## HfB2O5 (#14)
rev-vdW-DF2 results
bulk elastic modulus: 230 GPa
lab value: bulk modulus 223 GPa (single crystal, synchrotron single-crystal X-ray diffraction in a diamond anvil cell)

## tetragonal CsAuBr3 perovskite (I4/mmm)
PBE results
theoretical band gap: 0.77 eV
lab value: optical gap 1.6 eV (distorted perovskite, optical reflectivity)

## TmNi2B2C (#139)
revPBE results
remark: 4f moments left out
magnetization M: 0.00 μ_B/atom

## ferroelectric SrBi2Nb2O9, based on the r2SCAN crystal structure
B3LYP results
theoretical band gap: 4.02 eV
lab value: band gap 3.43 eV (powder, UV-visible absorption edge)

## RbClO3 (#160)
r²SCANh results
volume per atom: 17.2 A^3/atom
lab value: volume 17.51 Å³/atom (diffraction)

## cattierite (CoS2)
r²SCAN+rVV10 results
elastic constant C33: 202 GPa
elastic constant C44: 79.6 GPa
elastic constant C66: 79.6 GPa

## CsCl-type CsBr (#221)
HSEsol results
electronic contribution to the dielectric constant: 2.98
lab value: electronic permittivity 2.78

## rhombohedral Bi (#166)
PBE+D3 results
shear modulus (isotropic average): 19.0 GPa
isotropic modulus of elasticity E: 49.0 GPa
effective isotropic Poisson ratio: 0.293
elastic constant C11: 82.1 GPa
elastic constant C12: 24.9 GPa
elastic constant C13: 28.0 GPa
lab value: shear modulus 12 GPa (static), Young's modulus 31.7 GPa (298 K), Poisson's ratio 0.33 (α-As type), C11 63.4 GPa (α-As type), C12 24.9 GPa (single crystal, 295 K), C13 24.7 GPa (single crystal, ultrasonic pulse echo)

## Ag6Mo10O33 (P-1)
r²SCANh results
theoretical Eg (direct): 2.95 eV

## LiI (#225), using the r2SCAN-rVV10 relaxed structure
PBEsol results
remark: on the structure from r²SCAN+rVV10
electronic contribution to the dielectric constant: 4.25
lab value: electronic permittivity 3.8

## Fe3P (#82)
vdW-DF-cx results
a-axis lattice constant: 8.935 Å
c-axis length: 4.330 Å
lab value: a = 9.09, c = 4.446 Å (Fe3P type)

## double perovskite Ba2MgWO6 (#225), based on the r2SCAN crystal structure
B3LYP results
theoretical Eg (direct): 4.75 eV